{"compound": "MnCoNiSb", "space_group": "F-43m", "method": "GGA-PBE", "formation energy [eV per atom]": -0.02}
{"compound": "Ge6 Lu4 Rh7", "space_group": "#229", "method": "GGA-PBE", "volume [Å³ per atom]": 16.9, "observed": "volume 16.48 Å³/atom (diffraction)"}
{"compound": "P1 Te2 Ti2", "space_group": "#164", "method": "r2SCAN+D4", "density [g/cm³]": 5.65, "energy above competing phases [meV/atom]": -11, "states at Fermi level [per eV per atom]": 0.39}
{"compound": "Cl6 Cs2 Mn1 Sn1", "space_group": "#225", "method": "r2SCAN+U", "largest atomic moment [μB]": 4.48, "magnetisation [T]": 0.00, "lead of parallel spins over the best other order [meV per magnetic atom]": -5}
{"compound": "Be1 Li1 N1", "space_group": "#82", "method": "HSE06 hybrid DFT", "computed least direct gap [eV]": 4.49}
{"compound": "Li8SnSi", "space_group": "P4/m", "method": "the RPA on formation and cohesion (on r2SCAN's orbitals)", "cohesive energy by the RPA [eV per atom]": 2.23}
{"compound": "F7 K1 W1", "space_group": "#42", "method": "r2SCAN meta-GGA", "volume [Å³ per atom]": 19.9}
{"compound": "K2 Mn2 O6 Te1", "space_group": "#12", "method": "r2SCAN+U", "largest atomic moment [μB]": 4.26, "magnetisation [T]": 0.00, "lead of parallel spins over the best other order [meV per magnetic atom]": -21.2}